First-principles data

We ran GGA-PBEsol on TiFe6Ge6 (space group Immm) (on the lattice of MnFe6Ge6) and found that its density of states within about 0.4 eV of the Fermi level is 1.002 states/eV per atom, its spin polarisation near the Fermi level is -38.58 % and its largest spin moment on one atom is 1.378 μB. As measured, unstrained TiFe6Ge6 (P6/mmm) has an ordered moment of 1.68 μB (for Fe, 2 K, powder neutron diffraction).